Simulation summary

| Crystal | Symmetry | Case | Theory | Result | observed |
|---|---|---|---|---|---|
| Pb2SSe | Cmmm, no. 65 | Sn(Pb) defect (next to 2 S and 4 Se), 3.12% Sn-doped | revPBE0 | computed largest energy gap near the Fermi level 1.436 eV; computed energy gap between occupied and unoccupied states 1.436 eV | undoped PbS0.5Se0.5 (alloy, Fm-3m): band gap 0.33 eV (300 K) |
| ZnC | P6_3/mmc, no. 194 | Ga(Zn) defect, 25% Ga-doped | rev-vdW-DF2 | density of states within about 0.4 eV of the Fermi energy 0.157 states/eV per atom | - |